1. Co4Pt in #87: PET-OMat-S (machine-learned potential) elastic stiffness constant C44 126.8 GPa, Poisson's ratio (Hill) 0.259, polycrystalline P-wave velocity 4.678 km s⁻¹, transverse elastic wave velocity in the polycrystal 2.670 km s⁻¹, ΘD (elastic) 386.6 K
2. In4GaP3As2 in Imm2: r²SCAN50 strong-absorption onset (α = 10 μm⁻¹) 3.930 eV, 589 nm reflectivity 21.83 %, RI at 589 nm 2.754, extinction coefficient at 589 nm 0.000, RI at 193 nm 3.784, extinction coefficient at 193 nm 1.632
3. Nb3Co8Pt in P3m1: PET-OMat-S (machine-learned potential) (remark: without LO-TO splitting) highest optical phonon frequency at Γ 355 cm-1
4. Ca2Co7LuP3 in #119: HSE06 hybrid DFT (remark: doubtful: the cell isn't fully relaxed) mean atomic volume 16 Å^3/atom
5. Au3Mg4 in #139: r2SCAN meta-GGA formation energy from the elements -0.5 eV atom⁻¹
6. Cd2OSe in #122, at p = 8 GPa: HSE06 hybrid DFT mean atomic volume 20 Å^3/atom
7. Pd8Zr in #139: EAM (force field) bulk modulus B0 152 GPa
8. CaCoO8S2 in #12, +1% [100] uniaxial strain, lateral dimensions fixed: r2SCAN meta-GGA calculated E_gap 1.8 eV
9. CdHgZn4Te6 in P3m1: DFT (PBEsol) mean atomic volume 30 Å^3/atom
10. Al2GeSe in #122: MS1 formation energy from the elements -0.4 eV atom⁻¹
11. hexagonal La2O2S in P-3m1: MACE-MPA-0 (machine-learned potential) (remark: without LO-TO splitting) highest optical phonon frequency at Γ 374 cm-1
12. CuPt-ordered In0.5Ga0.5P in #160, R3m ordering, 50% unlike pairs: HSE06 hybrid DFT (remark: doubtful: it includes the strain energy of another functional's geometry) ΔE relative to the R3m ordered structure (25% unlike pairs) 0.930 meV atom⁻¹
13. Fe5NiPt4 in #47: r²SCAN+rVV10 net magnetization 1.8 μB per atom
14. MnPt in #123, +1% (100) biaxial strain: HSE03 calculated E_gap 0.0 eV [expt.: unstrained MnPt (P4/mmm): band gap 0 eV (metallic, no gap)]
15. H7N3O2Sn2 in #2: TASK (remark: doubtful) mh* (harmonic average over directions) 1.726 mₑ
16. Nb3Si5C6Ge2 in P3m1: rev-vdW-DF2 mean atomic volume 13 Å^3/atom
17. Al5BNP3As2 in Pm, -1% biaxial strain in the (100) plane: HSE06 hybrid DFT calculated min. direct gap 0.575 eV, energy difference ΔE with respect to the unstrained lattice 2.299 meV atom⁻¹, average in-plane stress (σxx + σyy)/2 (tensile > 0) -2.115 GPa
18. La2YBiO4Te2 in Amm2, -1% uniaxial strain along [010]: DFT (PBEsol) mh* (harmonic average over directions) 0.602 mₑ, energy difference ΔE with respect to the unstrained lattice 0.871 meV atom⁻¹, stress along the uniaxial loading direction (positive for tension) -1.316 GPa
19. Ag3KO6Rb2 in #12: r2SCAN meta-GGA (remark: doubtful) mh* (harmonic average over directions) 1.683 mₑ
20. AlIn3P2Sb2 in #38: PBE0 calculated min. direct gap 1.307 eV
21. CdMnSe2 in #8: TASK largest atomic spin magnetic moment 4.458 μ_B
22. Ba3GeO4 in P4/mmm: HSE06 hybrid DFT calculated density 5.829 g/cm³, average nearest-neighbor distance ⟨dNN⟩ 2.451 Å, lattice parameter a 3.828 Å, cell parameter along the c axis 10.66 Å, average distance from the O site to its 6 nearest neighbors 2.695 Å
23. silver aluminum sulfide in #166: HSE06 hybrid DFT formation energy from the elements -0.9 eV atom⁻¹
24. Cu5NiRh4 in #156, biaxially strained by +1% in the (0001) plane, cell otherwise fixed: DFT (PBEsol) average nearest-neighbor distance ⟨dNN⟩ 2.565 Å, minimum distance from Rh to its nearest neighbors 2.541 Å, longest Rh–neighbour distance in the first coordination sphere 2.657 Å